Simulation summary

Q: What does HSE06 give for monoclinic VHfO4 (P2_1) (spin polarization neglected) (remark: doubtful: the k-points may have missed a band edge, or a crossing of bands)?
A: The calculated Eg is 0.46 eV.

Q: What does PBE give for orthorhombic Ir2MoZrSi2 (Pmc2_1) (8 GPa)?
A: The V/N is 14.8 Å³ per atom.

Task: estimate the vdW-DF-C09 result for Mg2CdZn2O5 (Imm2) (remark: doubtful).
Answer: mh* (harmonic average over directions) 0.793 mₑ

Task: estimate the PBEsol result for tetragonal Cr2ThSi2 (I4/mmm) ((001) in-plane biaxial strain of +3%).
Answer: net magnetization 0.00 μB per atom

Task: estimate the rigid-ion Morse (force field) result for BaTiO3 (C2221) (+0.8% biaxial strain in the (001) plane) (remark: doubtful).
Answer: V/N 13.5 Å³ per atom
In experiments on unstrained BaTiO3 (R3m), the volume is 12.85 Å³/atom (diffraction).

Q: What does PBE+U give for hexagonal Mn9Cr3Gd2As7 (P-6)?
A: The V/N is 14.9 Å³ per atom.

Q: What does HSE06@PBE give for rhombohedral SnZrPb2O6 (R3m) (uniaxial ε_[0001] = -2.25%, ε⊥ = 0)?
A: The calculated minimum direct energy gap is 4.477 eV.

Task: estimate the PBE result for RbFePBr (Cc) (remark: doubtful).
Answer: formation energy -0.47 eV atom⁻¹

Q: What does PBE give for VTaO4 (I-4m2)?
A: The average DOS within approximately ±0.2 eV of the Fermi level is 0.461 states/eV per atom, the spin polarisation of the electronic states near the Fermi level is 90.51 % and the largest single-site spin moment (m_max) is 1.460 μ_B.

Task: estimate the PBEsol result for Cu2CoSnSe4 (Fmm2) (+3% uniaxial strain along [001], other dimensions held).
Answer: net magnetization 0.00 μB per atom

Task: estimate the PBEsol result for trigonal Te (P3121) (+1.5% uniaxial strain along [1-100]).
Answer: total energy per atom referenced to zero strain 0.645 meV/atom and uniaxial stress (+ tensile, − compressive) 0.438 GPa

Q: What does HSE06@PBE give for Zn6MoWN8 (Pm)?
A: The calculated minimum direct energy gap is 3.968 eV.

Q: What does GFN1-xTB (tight binding) give for monoclinic Al6P2As3Sb (Cm) (under uniaxial strain of +1.6% in the [001] direction)?
A: The V/N is 22.2 Å³ per atom.

Task: estimate the PBEsol result for monoclinic TiZrH4 (C2/m) (-3% biaxial strain in (001), no Poisson relaxation).
Answer: total density of states (TDOS) at EF 0.243 states/eV per atom, total energy per atom referenced to zero strain 14.83 meV/atom and mean in-plane stress σ∥ (positive = tensile) -10.62 GPa

Q: What does revTPSS give for hexagonal AgLiB2 (P-6m2) (6 GPa)?
A: The average DOS within approximately ±0.2 eV of the Fermi level is 0.145 states/eV per atom.

Q: What does revPBE give for a two-dimensional (2D) nanosheet of Ga2TeSe (+1% in-plane biaxial strain) (remark: without LO-TO splitting)?
A: The ω_max(Γ) is 269 1/cm.